First-principles data

1. Ta3W3N4 (tantalum tungsten nitride) (P4mm), +2.25% axial strain in the [001] direction: r2SCAN volume 11.8 Å³ per atom
2. CsTlBr3 (cesium thallium bromide) (Pm-3m): PBEsol volume 38.0 Å³ per atom
3. K5Cl3Br2 (R-3m): PBEsol volume 32.3 Å³ per atom
4. CdSiPCl (P3m1): rev-vdW-DF2 volume 24.0 Å³ per atom
5. Al2GaBAs4 (Pmm2): r2SCAN volume 20.5 Å³ per atom
6. B2 RuTi: PBE volume 14.6 Å³ per atom [observed: volume 14.42 Å³/atom (diffraction)]
7. beta-gallium selenide, +1.2% equibiaxial strain in (0001): CHGNet 0.3.0+D3(BJ) (machine-learned potential) volume 24.1 Å³ per atom [observed: unstrained GaSe (P63/mmc): volume 24.13 Å³/atom (diffraction)]
8. nickel disilicide (Fm-3m): GFN1-xTB (tight binding) volume 15.0 Å³ per atom [observed: volume 13.17 Å³/atom (diffraction)]
9. CsYO2 (cesium yttrium oxide) (P4mm): MACE-MPA-0 (machine-learned potential) volume 24.1 Å³ per atom
10. MgInCH (P4/mmm): PBEsol volume 12.6 Å³ per atom
11. rutile (titanium dioxide), pressure: 4.5 GPa: PBE volume 10.5 Å³ per atom [observed: TiO2 (P42/mnm) at ambient pressure: volume 10.39 Å³/atom (diffraction)]
12. ordered InSe0.5S0.5 (R3m): PET-OMAD-S+D3(BJ) (machine-learned potential) volume 25.9 Å³ per atom